{"formula": "SrCuSF", "sg": "No. 129", "xc": "DD-r2SCANH with spin-orbit coupling", "computed band gap [eV]": 3.6, "observed": "band gap = 3.1 eV"}